Benchmark for YPd2Al (P63/mmc)

### Lattice constant c
| source | value | notes |
|---|---|---|
| r2SCAN | 9.142 Å | calculated |
| measured | 9.105 Å | single crystal, single-crystal X-ray diffraction |

### Lattice constant a
| source | value | notes |
|---|---|---|
| r2SCAN | 4.348 Å | calculated |
| measured | 4.339 Å | single crystal, single-crystal X-ray diffraction |